Simulation summary

| Crystal | Space group | experiment | Functional | Result |
|---|---|---|---|---|
| Au2GeO2 | C2/c | - | DFT-PBE | average electron effective mass 0.77 m_0 |
| Sr3NiIrO6 | R-3c | ordered moment = 1.5 μB (rhombohedral chain structure (K4CdCl6-type), for Ni, 2 K, neutron powder diffraction) | DFT (r2SCAN) | maximum site-projected spin moment 1.640 Bohr magnetons |